IrAgS$_2$ (space group P2$_1$/m, no. 11) / r2SCAN / volume: 20 A^3/atom
Be(OH)2 (space group P212121) / r2SCAN / volume: 7 A^3/atom; vs expt.: volume 7.38 Å³/atom (diffraction)
Al$_4$SrBaO$_8$ (space group Imm2, no. 44) / r2SCAN / volume: 14 A^3/atom
Cu$_2$GeO$_3$ (space group Imm2, no. 44) / r2SCAN / volume: 12 A^3/atom
WLaBa$_2$O$_6$ (space group C2/m, no. 12) / r2SCAN+U / volume: 16 A^3/atom
MgLa$_2$O$_2$Se$_2$ (space group P$\bar{4}$m2, no. 115) / r2SCAN / volume: 22 A^3/atom
MgGeF6 (space group R-3) / r2SCAN / volume: 12 A^3/atom
Al$_2$BaTe$_2$Se$_2$ (space group Cccm, no. 66) / r2SCAN+rVV10 / volume: 32 A^3/atom
PdNiCsF$_5$ (space group Imma, no. 74) / r2SCAN+U / volume: 16 A^3/atom
GaBaH$_5$ (space group P2$_1$, no. 4) / r2SCAN / volume: 14 A^3/atom
Mg2Ge2As3P (space group C2) / r2SCAN / volume: 24 A^3/atom
WSe2 (space group P63mc) / r2SCAN+rVV10 / volume: 21 A^3/atom; vs expt.: WSe2 (P63/mmc): volume 20.26 Å³/atom (diffraction)